Simulation summary

Task: estimate the BLYP result for a sheet of Ga₆Se₅Te.
Answer: E_mix (reference: GaTe and GaSe sheets of the same type) 5.546 meV/atom

Task: estimate the BLYP result for a neutral Na self-interstitial in Na₄O₈SSe (F222) (28 atoms per supercell).
Answer: total magnetic moment per cell 1 μ_B and maximum local spin moment 0.236 μ_B

Q: What does LDA give for the (101) surface of Zr2Ir (I4/mcm) (10.6 Å film) (remark: doubtful: it includes the strain energy of another functional's geometry)?
A: The E_surf is 2.1 J/m2.

Q: What does HSE03 give for a neutral Mn vacancy in a sheet of manganese phosphorus trisulfide (MnPS₃) (30 atoms per supercell) (remark: not the ground state; doubtful: the step to a band edge, which was taken from another method's bands, may not hold here)?
A: The ionization energy is 6.4 eV.

Task: estimate the r²SCAN result for a substitutional W impurity at the Ti site in HfN₃TiZr (P3m1) (1 of 4 replaced).
Answer: N(E) within ~0.4 eV of E_F 0.334 states/eV per atom

Q: What does PBE+D3(BJ) give for Br₆IrTi (C2)?
A: The magnetic moment is 0.1 μB/atom.

Task: estimate the PET-MAD-S 1.6 (machine-learned potential) result for AgBr₂Cl₃Li₄ (Immm).
Answer: formation energy -1.7 eV per atom

Q: What does GFN1-xTB (tight binding) give for Ge11Si (P3m1)?
A: The calculated gap between the highest occupied and lowest unoccupied levels is 0.019 eV.

Q: What does r²SCAN give for the (010) surface plane of Cu₅Pt (Cmmm) (21.5 Å slab)?
A: The E_surf is 1.8 J/m2.

Q: What does r²SCAN give for Cr (Im-3m) (remark: doubtful)?
A: The average volume per atom is 11 Å^3/atom.
Measurements on Cr (Im-3m) find a volume of 11.99 Å³/atom (diffraction).

Q: What does r²SCAN give for a substitutional Ta impurity at the Ti site (site 1 of 2) in ordered Hf₀.₂₅Ti₀.₇₅O₂ (P2/m) (1 of 6 replaced) (remark: doubtful)?
A: The total magnetic moment per cell is 0.999 μ_B.

Task: estimate the GGA-PBEsol result for δ-hafnium nitride.
Answer: N(E) within ~0.2 eV of E_F 0.303 states/eV per atom and ⟨v_F⟩ 10.95 10⁵ m/s

Q: What does GGA-PBE give for the (010) surface plane of ordered RuP₀.₅Sb₀.₅ (Pmn2₁) (6.5 Å slab)?
A: The N(E) within ~0.2 eV of E_F is 0.830 states/eV per atom.

Task: estimate the r²SCAN result for N substituting for O (3-fold site) in Na2CrO4 (Cmcm) (12.5% N).
Answer: unit-cell edge length a 5.813 angstrom, lattice parameter b 9.208 angstrom, c 7.175 angstrom and mean dopant–nearest-neighbour distance 1.690 angstrom

Task: estimate the LDA result for the (11-20) surface of SiGe (P3m1) (4.0 Å film, hydrogen-capped).
Answer: EA 3.1 eV

Q: What does GGA-PBE give for AlAs₄In₅P₂ (Pm)?
A: The unit-cell edge length a is 7.397 angstrom, the lattice parameter b is 4.257 angstrom and the c is 10.46 angstrom.

Q: What does GGA-PBE give for a neutral Cu-on-Al antisite in RuCuAl4 (P4/mmm) (24-atom cell)?
A: The N(E) within ~0.4 eV of E_F is 0.383 states/eV per atom.

Q: What does r²SCAN+rVV10 give for Fe4Pt5Ni7 (Cmm2)?
A: The N(E) within ~0.4 eV of E_F is 0.586 states/eV per atom, the spin polarization near E_F is -55.22 % and the maximum local spin moment is 3.349 μ_B.

Q: What does GGA-PBEsol give for a substitutional I impurity at the Te site (site 6 of 7) in Bi₂Sb₄Se₂Te₇ (Cm) (I doping level: 7.14%)?
A: The unit-cell edge length a is 22.20 angstrom, the lattice parameter b is 4.279 angstrom, the c is 10.30 angstrom, the mean dopant–neighbour distance over the 3 closest atoms is 3.210 angstrom and the ΔV_atom/V_atom is 1.992 %.

Q: What does GGA-PBEsol give for zinc germanate (Zn₂GeO₄) (I4̄2d)?
A: The average volume per atom is 12 Å^3/atom.
Experimentally, Zn2GeO4 (R-3) has a volume of 13.41 Å³/atom (diffraction).

Task: estimate the GGA-PBE result for B1 barium sulfide.
Answer: unit-cell edge length a 6.428 angstrom
In experiments on it, a = 6.37 Å (rocksalt, 298 K).

Task: estimate the GGA-PBEsol result for the (100) surface plane of NNbTa (P4/nmm) (7.9 Å slab).
Answer: vacuum work function 3.7 eV

Q: What does GGA-PBEsol give for a neutral P self-interstitial in Al₂Ga₂PSb₃ (Amm2) (32 atoms per supercell)?
A: The maximum host-atom displacement is 1.517 angstrom.

Task: estimate the GGA-PBEsol result for the (101) surface of TiSb2 (I4/mcm) (6.5 Å film).
Answer: E_surf 1.1 J/m2

Q: What does PET-OMat-S (machine-learned potential) give for the (100) surface plane of ordered Ta₀.₅Nb₀.₅N (Amm2) (13.3 Å slab)?
A: The E_surf is 2.7 J/m2.

Q: What does GGA-PBEsol give for the (100) surface of O'3-NaNiO2 (C2/m) (7.5 Å film)?
A: The N(E) within ~0.2 eV of E_F is 0.371 states/eV per atom.

Task: estimate the GGA-PBEsol result for ordered Sn₀.₅Ge₀.₅O₂ (Cmmm).
Answer: unit-cell edge length a 6.450 angstrom, lattice parameter b 6.562 angstrom and c 3.061 angstrom

Task: estimate the GGA-PBEsol result for LiPd₂Sb (Fm3̄m).
Answer: N(E) within ~0.4 eV of E_F 0.442 states/eV per atom

Task: estimate the GGA-PBEsol result for the (112̄0) surface plane of ordered Ga₀.₅Al₀.₅N (P3m1) (6.3 Å slab).
Answer: ionization energy 5.9 eV

Task: estimate the PBEsol+D3(BJ) result for S substituting for As in Sb3AsSe3 (R3m) (1 in 4).
Answer: total magnetic moment per cell 0.998 μ_B and maximum local spin moment 0.110 μ_B

Task: estimate the GGA-PBE result for the (001) surface plane of Mg₂O₃Zn (Immm) (9.1 Å slab).
Answer: average nearest-neighbor distance 2.049 angstrom, slab thickness d between the centres of the outermost atoms 7.572 angstrom and closest atom–atom distance 2.007 angstrom

Q: What does LDA give for a neutral Si vacancy (site 2 of 2) in alpha-silicon nitride (supercell of 28 atoms, under nitrogen-rich conditions) (remark: doubtful: it includes the strain energy of another functional's geometry)?
A: The formation energy is 8.5 eV.